First-principles data

formula & space group & case & experimental value & functional & remark & cell volume per atom [Å³ per atom] \\
\hline
tetragonal ordered In0.5Ga0.5Sb & P4/mmm & ε_[110] = +1%, uniaxial & - & GGA-PBEsol & - & 25.6 \\
trigonal La2STeH2 & P-3m1 & - & - & r²SCAN & - & 20.4 \\
tetragonal NiCo6Ru & P4/mmm & - & - & HSE12s & doubtful: the cell isn't fully relaxed & 12.8 \\
LiS & P63/mmc & - & - & GGA-PBEsol & - & 15.8 \\
tetragonal ordered In4.5Ga0.5Pb & P4/mmm & +1.5% equibiaxial strain in (010) & - & GGA-PBEsol & - & 26.4 \\
tetragonal K4Sn4As2BiSb & I4mm & - & - & HSE & - & 35.9 \\
rhombohedral GaSc3Ca2B4O14 & R3 & - & - & r²SCAN & - & 15.1 \\
tetragonal Al4Cu3Co & P4/mmm & - & - & GGA-PBEsol & - & 12.5 \\
rhombohedral Zn2Sc3Y3N2 & R-3m & - & - & GGA-PBEsol & - & 18.7 \\
triclinic C22H32O4 & P-1 & - & - & r2SCAN+D3(BJ)-ATM & - & 8.1 \\
TaMoS2Te2 & R3m & - & - & rev-vdW-DF2 & - & 22.3 \\
SrIn2O4 & R-3m & - & SrIn2O4 (Pnma): volume 13.10 Å³/atom (diffraction) & LDA & - & 15.5 \\
tetragonal Cr7V & I4/mmm & - & - & r²SCAN & - & 11.5 \\
tetragonal PtCoCa2N & P4/mmm & - & - & HSEsol & - & 16.8 \\
monoclinic ordered Cd0.8Zn0.2Se0.6S0.2Te0.2 & C2 & C2-ordered, unlike-pair fraction 40% & - & HSE & - & 28.1 \\
monoclinic Au3Cu3Pt2 & P2/m & - & - & MACE-MPA-0 (machine-learned potential) & - & 15.4 \\
triclinic Sb4As2SeS2 & P1 & Cm ordered phase & - & GGA-PBEsol & - & 25.5 \\
CrGa12 & Im-3 & - & - & HSE12s & - & 16.4 \\
orthorhombic Co12MoTaTi2 & Fmm2 & - & - & EAM (force field) & - & 12.4 \\
hexagonal Bi2Si3O9 & P6_3/m & - & - & r²SCAN & - & 13.8 \\
rhombohedral PbHg4Se2Te3 & R3m & - & - & MACE-MPA-0 (machine-learned potential) & - & 36.8 \\
tetragonal PbCdTl2S4 & I-42m & - & - & SevenNet-0 (machine-learned potential) & - & 26.6 \\
tetragonal RhFe4 & I4/m & - & - & PET-OMat-S (machine-learned potential) & - & 12.4 \\
CoSc2O & R-3m & - & - & r2SCAN+rVV10 & - & 13.4 \\